Simulation summary

LiPd2Sn in Fm-3m, #225 was studied in optB86b-vdW, where its volume equals 15.6 Å³ per atom. In the lab, LiPd2Sn (Fm-3m) shows a volume of 15.36 Å³/atom (diffraction). BaPtZn2Ge in I4mm, #107 was studied in HSE06, where its theoretical band gap equals 0.00 eV. Within PBEsol, Cd2SeTe in P3m1, #156 is found to have a volume of 31.1 Å³ per atom. Within BEEF-vdW, LaCoP in I4_1md, #109 (+1.6% biaxial strain in (001), no Poisson relaxation) is found to have a density of states within about 0.2 eV of the Fermi level of 1.054 states/eV per atom, an energy relative to the unstrained cell of 6.994 meV/atom and a mean in-plane stress, positive in tension of 3.612 GPa. Within LDA, Lu4SiGe3O14 in R-3m, #166 is found to have a hole mass (harmonic mean over directions) of 1.494 m_e. Within r²SCAN, Li6AsO5I in F-43m, #216 is found to have a static dielectric constant of 7.9. Within r²SCAN, VTa in P4/nmm is found to have a density of 12.23 g/cm³, a mean distance to the nearest neighbour of 2.676 Å, a lattice constant a of 3.136 Å, a lattice constant c of 6.404 Å and a mean distance from the Ta site to its 14 nearest neighbours of 2.953 Å. Within r²SCAN, Au4In7Sb in P-43m, #215 is found to have a volume of 24.1 Å³ per atom. RbHgGaF6 in P312, #149 was studied in SCAN (remark: doubtful: it includes the strain energy of another functional's geometry), where its formation energy equals -2.48 eV per atom. Within HSE06, Pb2Cd2S3Te in Cm, #8 is found to have a lowest optical phonon at the zone centre (negative if imaginary) of -34.93 cm⁻¹. Within HSE06+D3, BClBrI in P2_1/m, #11 is found to have a theoretical smallest direct gap of 4.707 eV. Within r²SCAN, InGa3AlAs5 in R3m, #160 (remark: without LO-TO splitting) is found to have a highest zone-center phonon frequency of 371 cm⁻¹. Within r²SCAN+D3(BJ), 2H-WSe2 (strained +4.5% in shear between [1-100] and [11-20]) is found to have a theoretical smallest direct gap of 1.604 eV. When unstrained WSe2 (2H, P63/mmc) is measured, the smallest direct gap is 1.71 eV (77 K, A exciton transition energy, exciton binding not added). Within PET-MAD-S 1.6 (machine-learned potential), SrTaIr2Al in I-4m2, #119 is found to have a shear modulus (Hill average) of 52.49 GPa, a Young's modulus (Hill average) of 138.0 GPa, an elastic constant C11 of 179.1 GPa, an elastic constant C12 of 96.72 GPa, an elastic constant C13 of 90.61 GPa and an elastic constant C33 of 200.3 GPa. CaAuZn2Si in I4mm (-3.6% uniaxial strain along [100], other dimensions held) was studied in r²SCAN+SOC, where its density of states within about 0.2 eV of the Fermi level equals 0.302 states/eV per atom, its energy relative to the unstrained cell equals 11.59 meV/atom and its uniaxial stress, positive in tension equals -5.524 GPa. Within HSE06, MgV2O6 in C2/m (-2.4% biaxial strain in the (010) plane) is found to have a theoretical smallest direct gap of 4.424 eV. AlN in P6_3/mmc, #194 was studied in LAK (remark: doubtful: it includes the strain energy of another functional's geometry), where its formation energy equals -1.23 eV per atom. Experimentally, AlN (P63mc) has a formation enthalpy of -318 kJ/mol (298 K, Kubaschewski thermochemical tables). Within SevenNet-l3i5 (machine-learned potential), BaAg2As2 in I4/mmm, #139 (lattice parameters set to BaAg2Si2 values) is found to have a lowest optical phonon at the zone centre (negative if imaginary) of -45.79 cm⁻¹. Within PBEsol, RbBeAs in P-6m2 is found to have an elastic constant C13 of 7.43 GPa, an elastic constant C33 of 72.07 GPa, an elastic constant C44 of 18.17 GPa, a Poisson's ratio (Hill average) of 0.204, a longitudinal speed of sound in a polycrystal of 4.522 km/s and a transverse speed of sound in a polycrystal of 2.757 km/s. Within GW (G0W0 from r²SCAN), CdZn4S3Te2 in R3m, #160 (at p = 2 GPa) is found to have a theoretical band gap of 1.53 eV. Within LDA, NaRuF6 in R-3, #148 (under biaxial strain of +0.5% in the (0001) plane) is found to have a net magnetic moment of 0.38 μB per atom. Within PBEsol, rock-salt InP in Fm-3m is found to have an electrons' mean free path at 300 K of 4.065 nm. Within PET-MAD-S 1.6+D3(BJ) (machine-learned potential), NaBiSeTe in R3m, #160 is found to have a shear modulus (Hill average) of 20.56 GPa, a Young's modulus (Hill average) of 51.36 GPa, an elastic constant C11 of 68.46 GPa, an elastic constant C12 of 20.32 GPa, an elastic constant C13 of 21.64 GPa and an elastic constant C33 of 47.22 GPa. HfNi2As2 in P-3m1, #164 was studied in r²SCAN+rVV10, where its density of states within about 0.2 eV of the Fermi level equals 0.539 states/eV per atom.